SiGe (P2_1/m), +1% biaxial strain in the (001) plane
functional: r2SCAN
hole eff. mass (directional harmonic avg.): 0.153 mₑ
elastic strain energy: 2.608 meV per atom
half-trace of the in-plane stress tensor (compression negative): 1.929 GPa

filled skutterudite Fe4TbP12
functional: PBE
cell parameter a: 7.782 Å
expt.: a = 7.793 Å (filled skutterudite)

L12 YPt3 (Pm-3m)
functional: rSCAN
cell volume per atom: 17.2 Å3/atom
expt.: volume 16.93 Å³/atom (diffraction)

SnWS3Se (P3m1), +2% biaxial strain in the (0001) plane, other dimensions held
functional: HSE03
remark: doubtful: the gap is so narrow that the bands may be crossed or inverted
computed min. direct gap: 1.250 eV

TaTeF2 (P4/mmm)
functional: SevenNet-l3i5 (machine-learned potential)
elastic tensor component C44: 17.69 GPa
Poisson's ratio νH in the Hill approximation: 0.313
longitudinal wave velocity of the polycrystalline aggregate: 4.661 km s⁻¹
vt (polycrystal): 2.430 km s⁻¹
Debye characteristic temperature from elastic data: 285.1 K

In4Se3S (P3m1)
functional: MACE-MPA-0+D3(BJ) (machine-learned potential)
min. optical phonon freq. at Γ (imag. as negative): 19.80 cm^-1

α-quartz germanium dioxide
functional: WC
cell volume per atom: 13.1 Å3/atom
expt.: volume 13.53 Å³/atom (diffraction)

hafnium diselenide, 2D slab
functional: PBE
computed min. direct gap: 1.446 eV